[r2SCAN] rock-salt GaN (Fm-3m): gap slope with pressure = 28.0 meV/GPa, calculated gap slope with log volume = -6.83 eV, calculated least direct gap slope with log volume = -13.3 eV, hydrostatic bulk modulus = 244 GPa; vs lab value: bulk modulus 208 GPa (NaCl type, high-pressure phase, equation-of-state fit, high-pressure X-ray diffraction); GaN (P63mc): pressure slope of the gap 42 meV/GPa (direct)
[r2SCAN] Na₂Mo₃Te₃O₁₆ (C2): gap slope with pressure = -92.9 meV/GPa, calculated gap slope with log volume = 3.25 eV, calculated least direct gap slope with log volume = 2.76 eV, hydrostatic bulk modulus = 34.9 GPa
[r2SCAN] Tl₂Ti₄O₉ (C2/m): gap slope with pressure = -65.1 meV/GPa, calculated gap slope with log volume = 3.00 eV, hydrostatic bulk modulus = 46.0 GPa
[r2SCAN+U] FeGa2(PO4)3 (C2): gap slope with pressure = 17.6 meV/GPa, calculated gap slope with log volume = -0.62 eV, calculated least direct gap slope with log volume = -0.63 eV, log moment slope with log volume = 0.01, hydrostatic bulk modulus = 35.0 GPa
[r2SCAN+U] Na2NiO2 (Cmc21): gap slope with pressure = 18.3 meV/GPa, calculated gap slope with log volume = -1.46 eV, calculated least direct gap slope with log volume = -1.52 eV, hydrostatic bulk modulus = 79.4 GPa
[r2SCAN] PtSi₃As₂ (P1): gap slope with pressure = 14.0 meV/GPa, calculated gap slope with log volume = -1.64 eV, calculated least direct gap slope with log volume = -3.47 eV, hydrostatic bulk modulus = 117 GPa
[r2SCAN+rVV10] C₁₁H₁₈CdO₁₀ (P-1): gap slope with pressure = -87.9 meV/GPa, calculated gap slope with log volume = 1.55 eV, calculated least direct gap slope with log volume = 1.57 eV, hydrostatic bulk modulus = 17.7 GPa
[r2SCAN+rVV10] Rb₂PtSeS (Imm2): gap slope with pressure = 12.8 meV/GPa, calculated gap slope with log volume = -0.46 eV, calculated least direct gap slope with log volume = -1.15 eV, hydrostatic bulk modulus = 35.9 GPa
[r2SCAN] CsNbO₃ (P2₁/c): gap slope with pressure = 36.7 meV/GPa, calculated gap slope with log volume = -1.51 eV, calculated least direct gap slope with log volume = -1.69 eV, hydrostatic bulk modulus = 41.3 GPa
[r2SCAN+rVV10] BaAg₂GeSe₂S₂ (C2): gap slope with pressure = -38.7 meV/GPa, calculated gap slope with log volume = 1.58 eV, calculated least direct gap slope with log volume = 1.85 eV, hydrostatic bulk modulus = 40.8 GPa
[r2SCAN+U] monoclinic double perovskite Sr₂CrSbO₆ (C2/m): gap slope with pressure = 18.5 meV/GPa, calculated gap slope with log volume = -3.16 eV, calculated least direct gap slope with log volume = -3.16 eV, log moment slope with log volume = 0.14, hydrostatic bulk modulus = 171 GPa
[r2SCAN+rVV10] Sb₂Se₃ (P2₁/c): gap slope with pressure = -272 meV/GPa, calculated gap slope with log volume = 4.50 eV, calculated least direct gap slope with log volume = 4.58 eV, hydrostatic bulk modulus = 16.5 GPa; vs lab value: Sb2Se3 (Pnma): pressure slope of the gap -140 meV/GPa, bulk modulus 32.7 GPa (powder, pressure-volume equation of state)
[r2SCAN] delafossite CuAlO₂ (R-3m): gap slope with pressure = 18.8 meV/GPa, calculated gap slope with log volume = -3.40 eV, calculated least direct gap slope with log volume = 1.28 eV, hydrostatic bulk modulus = 181 GPa; vs lab value: bulk modulus 200 GPa (high-pressure X-ray diffraction)
[r2SCAN+rVV10] C₂₀H₄₀N₄P₂ (P-1): gap slope with pressure = -31.1 meV/GPa, calculated gap slope with log volume = 0.34 eV, calculated least direct gap slope with log volume = 0.22 eV, hydrostatic bulk modulus = 10.8 GPa
[r2SCAN+rVV10] NbSeS (R3m): gap slope with pressure = -13.0 meV/GPa, calculated gap slope with log volume = 0.48 eV, calculated least direct gap slope with log volume = 0.97 eV, log moment slope with log volume = 0.63, hydrostatic bulk modulus = 37.2 GPa
[r2SCAN+rVV10] Y₄AgBiS₈ (R3m): gap slope with pressure = -39.5 meV/GPa, calculated gap slope with log volume = 2.51 eV, calculated least direct gap slope with log volume = 0.87 eV, hydrostatic bulk modulus = 63.7 GPa
[r2SCAN] BaSr11Al4O16F4 (P422): gap slope with pressure = 90.9 meV/GPa, calculated gap slope with log volume = -9.06 eV, hydrostatic bulk modulus = 99.6 GPa
[r2SCAN+rVV10] C₄H₁₄Br₄N₂Pb (P-1): gap slope with pressure = -109 meV/GPa, calculated gap slope with log volume = 2.03 eV, calculated least direct gap slope with log volume = 2.03 eV, hydrostatic bulk modulus = 18.7 GPa
[r2SCAN] Sr₂NdCu₂GaO₇ (Ima2) (remark: 4f levels left out; 4f moments left out): gap slope with pressure = 2.2 meV/GPa, calculated gap slope with log volume = -0.28 eV, calculated least direct gap slope with log volume = -0.70 eV, log moment slope with log volume = 0.18, hydrostatic bulk modulus = 125 GPa
[r2SCAN] YOF (Pbca): gap slope with pressure = 9.5 meV/GPa, calculated gap slope with log volume = -1.37 eV, calculated least direct gap slope with log volume = -1.37 eV, hydrostatic bulk modulus = 144 GPa
[r2SCAN] SrZr(PO4)2 (P-3m1): gap slope with pressure = 7.1 meV/GPa, calculated gap slope with log volume = -0.52 eV, calculated least direct gap slope with log volume = -0.39 eV, hydrostatic bulk modulus = 72.3 GPa
[r2SCAN] Sc₃AlO₆ (Cmc2₁): gap slope with pressure = 3.3 meV/GPa, calculated gap slope with log volume = -0.57 eV, calculated least direct gap slope with log volume = -0.49 eV, hydrostatic bulk modulus = 174 GPa
[r2SCAN+rVV10] Sr₃LaSb₃ (Cc): gap slope with pressure = -27.6 meV/GPa, calculated gap slope with log volume = 1.13 eV, calculated least direct gap slope with log volume = 1.50 eV, hydrostatic bulk modulus = 40.9 GPa
[r2SCAN+rVV10] Ba₂Sr₃CaS₆ (C2/m): gap slope with pressure = -37.3 meV/GPa, calculated gap slope with log volume = 1.94 eV, calculated least direct gap slope with log volume = 2.10 eV, hydrostatic bulk modulus = 52.0 GPa
[r2SCAN+rVV10] ordered Ba₀.₂₅Sr₀.₅Ca₀.₂₅Se (P2/m): gap slope with pressure = -45.8 meV/GPa, calculated gap slope with log volume = 2.12 eV, calculated least direct gap slope with log volume = 2.12 eV, hydrostatic bulk modulus = 46.3 GPa
[r2SCAN+rVV10] C₂H₇O₈P₂Yb (P-1): gap slope with pressure = 13.3 meV/GPa, calculated gap slope with log volume = -0.39 eV, calculated least direct gap slope with log volume = -0.40 eV, log moment slope with log volume = 0.01, hydrostatic bulk modulus = 29.0 GPa
[r2SCAN+rVV10] SrCa2Se3 (Immm): gap slope with pressure = -44.9 meV/GPa, calculated gap slope with log volume = 2.29 eV, calculated least direct gap slope with log volume = 1.39 eV, hydrostatic bulk modulus = 51.1 GPa
[r2SCAN] β-K2SO4-type Cs₂SeO₄ (Pnma): gap slope with pressure = 121 meV/GPa, calculated gap slope with log volume = -2.96 eV, calculated least direct gap slope with log volume = -3.14 eV, hydrostatic bulk modulus = 24.5 GPa
[r2SCAN] hexagonal Pr(OH)₃ (remark: 4f levels left out): gap slope with pressure = 44.7 meV/GPa, calculated gap slope with log volume = -3.02 eV, calculated least direct gap slope with log volume = -3.02 eV, hydrostatic bulk modulus = 67.5 GPa
[r2SCAN] PdV3O9 (C2/c): gap slope with pressure = -88.4 meV/GPa, calculated gap slope with log volume = 2.96 eV, calculated least direct gap slope with log volume = 2.96 eV, log moment slope with log volume = 0.17, hydrostatic bulk modulus = 33.5 GPa
[r2SCAN] Ca2BN2H (Pnma): gap slope with pressure = -18.9 meV/GPa, calculated gap slope with log volume = 1.36 eV, calculated least direct gap slope with log volume = 0.40 eV, hydrostatic bulk modulus = 72.2 GPa
[r2SCAN] SrYCuS₃ (Cmcm): gap slope with pressure = -12.9 meV/GPa, calculated gap slope with log volume = 0.77 eV, calculated least direct gap slope with log volume = -0.12 eV, hydrostatic bulk modulus = 59.2 GPa